Computed values

crystal	symmetry	case	functional	result	expt.
indium chromium oxide (InCrO2)	C2/m, No. 12	+1.5% biaxial strain parallel to (010)	WC	density of states within about 0.4 eV of the Fermi energy 0.333 states/eV per atom; max. atomic spin moment m_s 2.630 Bohr magnetons	-
intermetallic Mg3Pd4Ga2	P-3m1, No. 164	+1.2% biaxial strain parallel to (0001)	r2SCAN meta-GGA	lattice parameter a 4.429 angstrom; c lattice constant 8.294 angstrom; theoretical density 7.521 g/cc; average nearest-neighbor distance 2.660 angstrom; min. Mg–1NN distance 2.650 angstrom; largest Mg–ligand distance in the first coordination shell 3.293 angstrom	-
palladium hafnium germanide (Pd6HfGe4)	P-6m2, No. 187	-	r2SCAN meta-GGA	theoretical density 10.53 g/cc; average nearest-neighbor distance 2.535 angstrom; lattice parameter a 7.546 angstrom; c lattice constant 3.544 angstrom; d_avg (Pd site to first-shell neighbours) 2.711 angstrom	-
iodine (I)	I4/mmm, No. 139	pressurized to 6 GPa	PBEsol+D3(BJ)	atomic volume 29.2 Å3/atom	I (Cmce) at ambient pressure: volume 41.15 Å³/atom (100 K, diffraction)
intermetallic UPtSn	P-62m, No. 189	-	PET-OMat-S (machine-learned potential)	atomic volume 22.2 Å3/atom	UPtSn (F-43m): volume 24.14 Å³/atom (diffraction)
CsScMnI6	P312	+3% biaxial strain in the (0001) plane, other dimensions held	WC	total magnetic moment per atom 0.56 μB per atom	-
GePbC	P-3m1	-	rVV10	density of states within about 0.2 eV of the Fermi energy 0.177 states/eV per atom	-
potassium yttrium oxide (KYO2)	P63/mmc, No. 194	-	r2SCAN meta-GGA	atomic volume 16.0 Å3/atom	-